Calculated properties

Within rigid-ion Morse (force field), gamma-lithium iron(III) oxide (remark: not the ground state) is found to have a cell volume per atom of 8.4 A^3/atom.

silver nitrite (space group Imm2) was studied in rev-vdW-DF2, where its cell volume per atom equals 13.4 A^3/atom. Measurements on AgNO2 (Imm2) find a volume of 14.10 Å³/atom (diffraction).